Computed values

monoclinic Sn2FeNaO6 [C2/c], +1.6% (001) biaxial strain / MACE-MPA-0 (machine-learned potential) (remark: not the ground state) / volume per atom: 14.6 Å³ per atom
orthorhombic Hf2PbSrO6 [Amm2] / HSE06@PBE / theoretical energy band gap: 4.64 eV
GeSi3C3Sn [P3m1] / rev-vdW-DF2 / volume per atom: 14.2 Å³ per atom
Ga4S3Te3 [C2/m] / rVV10 / density of states within about 0.2 eV of the Fermi energy: 0.306 states/eV per atom
CuPt-ordered In2PAs [R3m] / r²SCAN / volume per atom: 27.0 Å³ per atom
hexagonal RuPdGe [P63/mmc] / GGA-PBEsol / enthalpy of formation: -0.11 eV/atom
rhombohedral ordered Nb0.5Ta0.5 [R-3m], constrained to the NbMo lattice / r²SCAN / density of states within about 0.2 eV of the Fermi energy: 1.140 states/eV per atom
CuPt-ordered GaP0.5As0.5 [R3m] / PET-OMat-S+D3(BJ) (machine-learned potential) / volume per atom: 21.5 Å³ per atom
tetragonal LaAsO4 [I41/amd], at 12 GPa / PBE+D3(BJ) / theoretical minimum direct band gap: 4.045 eV
hexagonal RuZrSi [P-62m] / PET-OMAD-S (machine-learned potential) / volume per atom: 15.6 Å³ per atom [experiment: volume = 15.78 Å³/atom (diffraction)]
Mn6FeNi [Pm-3] / r²SCAN (remark: doubtful: the average over energy may be far from the value at the Fermi level itself, and can even change the other way) / density of states within about 0.2 eV of the Fermi energy: 1.282 states/eV per atom
Mn2AlSb [P21], +0.8% biaxial strain in the (100) plane / GGA-PBE / magnetization M: 1.06 Bohr magnetons per atom
SrAl2GeO6 [P4/mmm], at 2 GPa / GGA-PBEsol / volume per atom: 10.3 Å³ per atom
orthorhombic CoNaO2 [Pmmn] / GGA-PBEsol / ρ: 4.948 g/cm³ / mean nearest-neighbour distance: 1.956 Å / lattice constant a: 2.828 Å / cell length b: 4.313 Å / c-axis lattice parameter: 6.268 Å / minimum distance from Co to any other atom: 1.866 Å
orthorhombic CrO3 [Ama2], uniaxial strain ∥ [100]: +2% / r²SCAN+D3(BJ) / lattice constant a: 5.837 Å / c-axis lattice parameter: 4.679 Å / ρ: 2.955 g/cm³ / longest center-to-vertex distance in the Cr coordination polyhedron: 1.756 Å / average strain perpendicular to the loading direction: -0.551 % [experiment: CrO3 (Ama2): a = 5.743, b = 8.557, c = 4.789 Å (diffraction, on the paper's own axes); unstrained CrO3 (Ama2): density = 2.82 g/cm³ (single crystal, X-ray density, X-ray diffraction)]
ReNbS4, isolated sheet, biaxially strained in plane by +1.6% / r²SCAN / EA: 4.85 eV